Computed values

| formula | symmetry | system | functional | mean atomic volume [Å3/atom] | observed |
|---|---|---|---|---|---|
| CuInPI | I212121 | -3% biaxial strain in the (100) plane | PET-OMat-S (machine-learned potential) | 27.1 | - |
| CdZnSSe | P3m1 | - | GGA-PBE | 24.7 | - |
| IrAl₅ | R3̄c | +1.6% isotropic strain within the (0001) plane | GGA-PBEsol | 15.1 | - |
| scheelite-type ThGeO₄ | - | +0.75% isotropic strain within the (001) plane | GGA-PBEsol | 12.7 | unstrained ThGeO4 (I41/amd): volume = 14.24 Å³/atom (diffraction) |